Simulation summary

[PET-OMAD-S (machine-learned potential)] Mg4NPCl2 in I-4m2: energy of formation = -1.03 eV/atom
[DFT (PBE)] Al3NiPt in P3m1: energy of formation = -0.80 eV/atom
[DFT (PBE)] Fe2Zr3SiP2 in Cmcm: energy of formation = -1.01 eV/atom
[DFT (LDA)] In4GaBi5 in R3m (remark: doubtful: it includes the strain energy of another functional's geometry): energy of formation = 0.09 eV/atom
[DFT (PBE)] NiFe7 in Cmmm (remark: doubtful: it includes the strain energy of another functional's geometry): energy of formation = 0.03 eV/atom
[DFT (LDA)] Pb6C5Ge in P3m1: energy of formation = 1.33 eV/atom
[AM05] Mg3HgS2Se2 in Cmm2: energy of formation = -1.07 eV/atom
[DFT (PBEsol)] HgCsBr3 in Pm-3m: energy of formation = -1.14 eV/atom
[DFT (PBE)] InAlPAs in Pmm2: energy of formation = -0.38 eV/atom
[DFT (LDA)] InScYN3 in P-3m1, P-3m1 order with 33% unlike pairs (remark: doubtful: it includes the strain energy of another functional's geometry): energy of formation = -1.40 eV/atom
[rev-vdW-DF2] PbZnS2 in P-6m2: energy of formation = -0.50 eV/atom
[rev-vdW-DF2] SnCdO2 in P4mm: energy of formation = -1.12 eV/atom
[PBE+D3(BJ)] ordered In0.25Ga0.75Se in P3m1: energy of formation = -0.53 eV/atom
[DFT (LDA)] TaS2 in R-3m: energy of formation = -1.21 eV/atom; vs experimental value: TaS2 (P63/mmc): formation enthalpy = -354 kJ/mol (powder, Kubaschewski's thermochemical tables)
[DFT (PBE)] TaPb2ScO6 in Imm2, Pmm2 order with 100% unlike pairs (remark: doubtful: it includes the strain energy of another functional's geometry): energy of formation = -2.37 eV/atom
[DFT (r2SCAN)] Pt3Ni3Ge2Si in Pm (remark: doubtful: it includes the strain energy of another functional's geometry): energy of formation = -0.42 eV/atom
[DFT (PBEsol)] Mg2Hg2OF6 in Pmmn: energy of formation = -2.30 eV/atom
[DFT (PBE)] GaIn2PSb2 in Imm2: energy of formation = -0.13 eV/atom
[PET-OMat-S (machine-learned potential)] ordered Ga0.5Al0.5Ni in Fm-3m: energy of formation = -0.51 eV/atom
[PBEsol+D3(BJ)] SnIn2CdO6 in P-6m2 (remark: doubtful: it includes the strain energy of another functional's geometry): energy of formation = -1.39 eV/atom
[DFT (r2SCAN)] NiMo2 in Fm-3m (remark: doubtful: it includes the strain energy of another functional's geometry): energy of formation = 0.73 eV/atom
[SevenNet-l3i5 (machine-learned potential)] TiCdH3F3 in Pmmm (remark: doubtful: it relaxed to a cell whose proportions differ from the given one's by over 8%): energy of formation = -1.41 eV/atom
[PET-OMAD-S (machine-learned potential)] LuSe in P6_3/mmc: energy of formation = -1.56 eV/atom
[DFT (PBEsol)] Al6TeO12 in R-3: energy of formation = -2.62 eV/atom
[DFT (r2SCAN)] Ta2TiPbSe8 in Cm (remark: doubtful: it includes the strain energy of another functional's geometry): energy of formation = -0.72 eV/atom
[MACE-MPA-0 (machine-learned potential)] Pb2CGe in Pmn21: energy of formation = 0.89 eV/atom
[TPSS] Al2Ga3InAs6 in P3m1: energy of formation = -0.34 eV/atom
[DFT (PBEsol)] MoSrO2S in P4/mmm: energy of formation = -1.94 eV/atom
[PET-OMat-S (machine-learned potential)] FeTl2GeTe4 in I-42m: energy of formation = -0.12 eV/atom
[DFT (PBEsol)] AlCuAgNi in F-43m: energy of formation = -0.15 eV/atom
[PBEsol+D3(BJ)] NaLiCu2O2 in Immm (remark: doubtful: it includes the strain energy of another functional's geometry): energy of formation = -1.00 eV/atom
[r²SCAN+rVV10] Sn2ZnCdO6 in R3, R3 order with 50% unlike pairs: energy of formation = -1.69 eV/atom